Simulation summary

compound & symmetry & system & theory & remark & result & measured \\
\hline
CoNi3Cu2Al6 & Amm2 & Pb substituting for Al (next to 6 Al, 2 Cu and 6 Ni), 1 in 12 & PBEsol & - & near-Fermi-level density of states (DOS, window half-width ≈ 0.4 eV) 0.376 states/eV per atom & - \\
La4MnOS6 & P63mc & N substituting for O, 1 in 4 & r²SCAN+rVV10 & not the ground state & substitution energy E$_{sub}$ 5.0 eV & - \\
NbVC & P3m1 & neutral Nb vacancy (site 1 of 3), 36-atom cell & r²SCAN-L & - & near-Fermi-level density of states (DOS, window half-width ≈ 0.4 eV) 0.627 states/eV per atom & - \\
WReS4 & Cm & sheet, 1 layer & MS-PBEl & - & near-Fermi-level density of states (DOS, window half-width ≈ 0.2 eV) 0.518 states/eV per atom & - \\
Ca$_2$CuSb & I4/mmm, #139 & - & mTASK & - & computed band gap E$_g$ 0.3 eV & - \\
MgCu$_2$SiS$_4$ & Pmn2$_1$, #31 & lutetium atom occupying a magnesium lattice site, site fraction 1/4 & WC & - & computed largest spacing between adjacent energy levels near the Fermi level 1.783 eV; computed E$_{gap}$ (HOMO-LUMO) 0.000 eV & undoped MgCu2SiS4 (Pmn21): band gap = 3.2 eV (powder, UV/Vis/NIR diffuse reflectance) \\
ZrSiGe & Pm & - & SevenNet-l3i5 (machine-learned potential) & - & Debye temperature (elastic) 399.3 K & - \\
CaYPt$_4$In$_2$ & P$\bar{6}$m2, #187 & neutral native calcium interstitial, supercell size: 32 atoms, reference: pure elements & r²SCAN+SOC & doubtful: it includes the strain energy of another functional's geometry & energy of formation 0.5 eV & - \\
Hg$_4$Mg$_8$TeS$_7$Se$_4$ & P3m1, #156 & - & PBEsol & - & mixing energy relative to HgMg$_2$S$_2$Se and HgMg$_2$Te$_2$Se in the P3m1 structure 1.427 meV atom⁻¹; directional harmonic mean hole mass ⟨1/m$_h$*⟩⁻¹ 0.227 m_0 & - \\
Co$_2$Pt$_3$Ni$_4$(001) slab & C2/m, #12 & 11.1 Å thick film & r²SCAN+rVV10 & - & magnetization M 0.9 μB per atom & - \\
TiNbSi$_4$ & C2/m, #12 & neutral titanium monovacancy, 36-atom simulation cell & HSE06 & - & near-Fermi-level density of states (DOS, window half-width ≈ 0.4 eV) 0.245 states/eV per atom & - \\
BeHg$_2$Te$_3$ & P3m1, #156 & neutral mercury monovacancy (site 1 of 4), 36-atom simulation cell & HSE06 & doubtful & computed largest spacing between adjacent energy levels near the Fermi level 0.554 eV; total spin magnetic moment of the cell 0.000 μ_B & - \\
Zr$_5$BSn$_3$ & P6$_3$/mcm, #193 & indium atom occupying a tin lattice site, site fraction 1/12 & HSE06 & - & near-Fermi-level density of states (DOS, window half-width ≈ 0.4 eV) 0.513 states/eV per atom & - \\
ordered MoS$_{1.75}$Te$_{0.25}$ & P3m1, #156 & neutral molybdenum monovacancy (site 3 of 4), supercell size: 36 atoms, reference: pure elements & r2SCAN & doubtful: it includes the strain energy of another functional's geometry & energy of formation 6.4 eV & - \\
RbKAuP & Amm2, #38 & - & HSE06 & - & cell length a 6.402 Å; b-axis lattice constant 10.11 Å; unit cell dimension c 7.501 Å & - \\
Rb$_2$TiCl$_4$Br$_2$(100) slab & I4/mmm, #139 & 14.3 Å thick film & HISS & doubtful: it includes the strain energy of another functional's geometry & surface energy σ 0.1 J/m^2 & - \\
Ta3NbNi4Si4 & Pm & - & SevenNet-l3i5 (machine-learned potential) & - & E$_f$ -0.7 eV/atom & - \\
Fe5As4 & Imm2 & - & PET-OMat-S (machine-learned potential) & - & cell volume per atom 14 Å^3/atom & - \\
tetragonal Ru$_2$Ge$_3$ & - & iron atom occupying a germanium lattice site (5-fold site), site fraction 1/24 & r2SCAN & - & cell length a 5.744 Å; unit cell dimension c 9.238 Å; mean dopant–neighbour distance over the 2 closest atoms 2.451 Å; change in cell volume per atom -0.151 % & - \\
Ta$_3$In & Pm$\bar{3}$n, #223 & cadmium atom occupying an indium lattice site, site fraction 1/8 & PBEsol & - & substitution energy E$_{sub}$ 0.6 eV & - \\
TaWMo$_4$ & Cmmm, #65 & - & r2SCAN & - & computed band gap E$_g$ 0.0 eV & - \\
CsSnGaF$_6$ & P1, #1 & neutral fluorine monovacancy (site 2 of 6), 27-atom simulation cell & PBEsol & - & total spin magnetic moment of the cell 1 μ_B & - \\
Nb$_4$Mo$_3$Ru$_7$ & P2/m, #10 & - & r2SCAN & - & cell length a 6.851 Å; b-axis lattice constant 2.990 Å; unit cell dimension c 10.76 Å & - \\
Ta2NbCr5N4 & P4mm & - & PBEsol & doubtful & cell length a 2.971 Å; unit cell dimension c 14.38 Å & - \\